According to r²SCAN+D3(BJ), Hf2PtS6 (#164) (+2% uniaxial strain along [11-20]) has a calculated lowest direct bandgap of 1.597 eV. According to GGA-PBEsol, 2H-SiC (P63mc) (-1.5% uniaxial strain along [0001]) has a lowest zone-center optical phonon frequency (negative if imaginary) of 252.6 cm^-1, an ε∞ (isotropic average) of 7.086, a zero-frequency electronic refractive index (directional average) of 2.662 and a birefringence Δn (ne − no) of 0.053. In experiments on unstrained SiC (2H, P63mc), the electronic permittivity is 6.51 (in the basal plane) and the refractive index is 2.6686 (at 500 nm). In experiments on unstrained SiC (6-layer polytype, P63mc), the size of the birefringence is 0.043 (at 589 nm, Thibault's sodium-light value). At the SevenNet-0 (machine-learned potential) level, monoclinic ZnWO4 (-2.4% uniaxial strain along [001]) shows an atomic volume of 11.5 Å^3/atom. In experiments on unstrained ZnWO4 (P2/c), the volume is 11.03 Å³/atom (diffraction). At the r²SCAN level, InGeTe2 (#166) (+1.5% biaxial strain in the (0001) plane) (remark: without LO-TO splitting) shows a top zone-centre optical mode of 142 cm^-1. At the PET-MAD-S 1.6 (machine-learned potential) level, In4GeP2S (#121) shows an E_form of -0.34 eV per atom. At the r²SCAN level, W2RhNi (#25) shows an E_form of -0.02 eV per atom. At the r²SCAN+D3(BJ) level, AlB3N4 (P-4m2) shows an E_form of -1.20 eV per atom. At the GGA-PBEsol level, Be3Zn2SeTe4 (#160) (-2.25% uniaxial strain along [11-20]) (remark: doubtful) shows a static dielectric constant of 9.6. At the WC level, Rh3Pd3Zn3InGa2 (#35) (at 8 GPa) shows a calculated Eg of 0.00 eV. At the HSE06 level, Hg2Zn3SSe4 (#160) shows an electron effective mass of 0.09 m_0. At the mBEEF level, Ca2VAsO7 (Cm) (remark: doubtful: the cell isn't fully relaxed) shows an atomic volume of 15.0 Å^3/atom. According to HSE06, BaZnTe2O7 (#40) has a calculated lowest direct bandgap of 3.744 eV. According to r²SCAN, MgHf2Pt2 (#71) has an electrical resistivity at 300 K of 36.0 uOhm cm. At the MS1 level, GaSiSb (#164) (on the lattice of GaGeSb) shows a density of states within about 0.2 eV of the Fermi energy of 0.030 states/eV per atom. At the RPA@r²SCAN level, RbLi2F3 (#139) (remark: doubtful: it includes the strain energy of another functional's geometry) shows an E_form of -3.05 eV per atom. At the HSE06 level, Pb7Si (#160) shows an E_form of 0.32 eV per atom. According to OFR2, antiperovskite Cr3PtN (remark: not the ground state; doubtful) has an atomic volume of 11.0 Å^3/atom. At the r²SCAN level, Sr2CuIrIn4 (#38) shows a lowest zone-center optical phonon frequency (negative if imaginary) of 69.07 cm^-1. At the GGA-PBEsol level, LiScPtSn (#216) (+1% biaxial strain in the (001) plane) shows an atomic volume of 16.9 Å^3/atom. According to MACE-MPA-0 (machine-learned potential), SrCu2Ag3 (#160) has a maximum phonon frequency at Γ (simulation cell) of 200.9 cm^-1. According to HSE06, MgY2Ag (#225) has a calculated Eg of 0.00 eV. At the r²SCAN+D3(BJ) level, LiGeNO (#59) shows a static dielectric constant of 19.6. According to LDA, In2S2Te (#109) has an E_form of -0.49 eV per atom. At the PET-OMAD-S+D3(BJ) (machine-learned potential) level, Cl3F (#36) (at 6 GPa) shows an atomic volume of 17.2 Å^3/atom. At the MS1 level, TiMo2AlN4 (P3m1) shows a density of states within about 0.2 eV of the Fermi energy of 0.399 states/eV per atom. According to LDA, TlInSe2O6F2 (#6) has an atomic volume of 15.1 Å^3/atom. According to GGA-PBEsol, WZnAl2 (I-4m2) (at 15 GPa) has an atomic volume of 13.3 Å^3/atom. According to optB88-vdW, Ag2B (#58) has a density of states within about 0.2 eV of the Fermi energy of 0.417 states/eV per atom. At the r²SCAN level, Cd2Zn4SeTe5 (P3m1) (remark: without LO-TO splitting) shows a top zone-centre optical mode of 219 cm^-1. At the r²SCAN level, Cd2YSi2 (#139) shows a mass density of 5.954 g/cm3, a mean nearest-neighbour distance of 2.665 Å, an a of 4.162 Å, a lattice constant c of 11.91 Å and an average Cd-site bond length (8 nearest neighbors) of 2.854 Å. According to HSE06, IrPd2Zn (#139) has a calculated Eg of 0.00 eV. At the GGA-PBEsol level, La2Zn4AlGa3 (#21) (remark: without LO-TO splitting) shows a top zone-centre optical mode of 265 cm^-1.